Computed values

B2O3 (space group R-3c), +2% biaxial strain in the (0001) plane | r2SCAN+rVV10 | cell volume per atom: 10.0 A^3/atom [measured: unstrained B2O3 (P3121): volume = 9.05 Å³/atom (diffraction)]
Sn2GeSiO8 (space group Cmmm) | DFT (r2SCAN) | electron effective mass: 0.25 m_e
ZrTiO4 (space group No. 115), at a pressure of 3 GPa | PBE+U | theoretical E_g^dir: 2.891 eV [measured: ZrTiO4 (alloy, Pbcn) at ambient pressure: band gap = 3.65 eV (diffuse reflectance at room temperature)]
PtPd3SiGe3 (space group No. 6) | DFT (LDA) | electronic DOS in a window of about ±0.2 eV centered on the Fermi energy: 0.294 states/eV per atom